Simulation summary

crystal	symmetry	case	theory	remark	result	measured
Fe2CoRh	Fm-3m, No. 225	-	GGA-PBEsol	-	spin polarization near the Fermi level -59.93 %; Hill-averaged shear modulus G_H 78.61 GPa; isotropic Young's modulus in the Voigt–Reuss–Hill (VRH) scheme 210.8 GPa; maximum zone-centre phonon frequency ω_max of the modelled cell 221.6 cm-1; maximum local spin moment 2.911 μB; isotropically averaged Drude plasma energy 5.501 eV	-
CoAuCuIn	F-43m, No. 216	(110) face, film thickness 4.3 Å	PW91	doubtful	spin polarization near the Fermi level -66.95 %; maximum local spin moment 1.265 μB	-
CoCu	P-6m2, No. 187	(11-20) face, film thickness 6.1 Å	GGA-PBEsol	doubtful	spin polarization near the Fermi level -73.31 %	-
RuVF6Cl2	Fm-3m	Ta substituting for Ru, 1 in 4	GGA-PBE	doubtful	spin polarization near the Fermi level 27.65 %; maximum local spin moment 1.897 μB	-
VSnO4	Cmmm, No. 65	neutral vacant vanadium site, supercell size: 24 atoms	LAK	-	spin polarization near the Fermi level -79.20 %; total spin moment m_s of the cell 1 μB; maximum local spin moment 0.448 μB	-
NbCo3	P63/mmc, No. 194	titanium-for-niobium substitution, on 1 of 6 sublattice sites	GGA-PBE	doubtful	spin polarization near the Fermi level -44.31 %; total spin moment m_s of the cell 11.31 μB; maximum local spin moment 0.830 μB	-
inverse Heusler Mn2CoSi	F-43m	-	GGA-PBE	doubtful: the average over energy may be far from the value at the Fermi level itself, and can even change the other way	spin polarization near the Fermi level 76.63 %	-
NiAg3Cu4	Cm, No. 8	-	GGA-PBEsol	doubtful	spin polarization near the Fermi level -4.34 %; maximum local spin moment 0.082 μB	-
SrPbHfRuO6	Pmmm	-	GGA-PBE	-	spin polarization near the Fermi level -43.34 %	-
Cu2Sb-type manganese aluminum germanide	P4/nmm, No. 129	(001) face, film thickness 11.7 Å	GGA-PBEsol	doubtful	spin polarization near the Fermi level -8.17 %	-
rutile molybdenum dioxide	-	(100) face, film thickness 7.0 Å	GGA-PBE	-	spin polarization near the Fermi level 4.84 %	-
MoVSeTe3	P3m1, No. 156	-	LDA	-	spin polarization near the Fermi level -17.36 %; maximum local spin moment 0.956 μB	-
Fe6Co2PtNi3	Amm2, No. 38	-	GGA-PBEsol	doubtful	spin polarization near the Fermi level -20.93 %	-
cobalt aluminide	R-3m, No. 166	(10-11) face, film thickness 9.3 Å	GGA-PBE	doubtful	spin polarization near the Fermi level -42.65 %	-
Cu	-	(110) film, about 10 Å thick, with Fe for the outermost Cu	GGA-PBE	-	spin polarization near the Fermi level -56.50 %; maximum local spin moment 2.832 μB	-
IrCo	C2/m, No. 12	(001) face, film thickness 8.6 Å	GGA-PBEsol	-	spin polarization near the Fermi level -12.97 %; maximum local spin moment 1.488 μB	-
rutile CrO2	P42/mnm	In substituting for Cr, 1 in 8	revPBE	doubtful: the average over energy may be far from the value at the Fermi level itself, and can even change the other way	spin polarization near the Fermi level 99.37 %	-
CoNi	R-3m, No. 166	(11-20) face, film thickness 4.9 Å	LDA	doubtful	spin polarization near the Fermi level -76.71 %	-
Bi2Se	P-3m1, No. 164	molybdenum-for-bismuth substitution (site 2 of 4), Mo doping level: 12.5%	PW91	-	spin polarization near the Fermi level 17.13 %	-
L10 CoPt	P4/mmm	(110) surface, 7.5 Å film	GGA-PBE	doubtful	spin polarization near the Fermi level -65.72 %	-
B20-type manganese monogermanide	-	-	GGA-PBEsol	-	spin polarization near the Fermi level 7.22 %; maximum local spin moment 1.908 μB	ordered moment = 1.83 μB (B20 cubic, for Mn, 10 K, neutron powder diffraction)
potassium iron(II) fluoride	I4/mcm, No. 140	neutral vacant potassium site, supercell size: 30 atoms	r²SCAN	-	spin polarization near the Fermi level -100 %; total spin moment m_s of the cell 25 μB; maximum local spin moment 3.866 μB	-
Fe5ZnO8	F-43m, No. 216	-	GGA-PBEsol	-	spin polarization near the Fermi level -26.82 %; maximum local spin moment 3.691 μB	-
L11 NiCu	-	neutral nickel antisite on the copper site, supercell size: 32 atoms	GGA-PBEsol	doubtful: the cells may be in different spin or electronic states, so their differences needn't come from the stated change	spin polarization near the Fermi level -26.04 %; total spin moment m_s of the cell 4.119 μB; maximum local spin moment 0.386 μB	-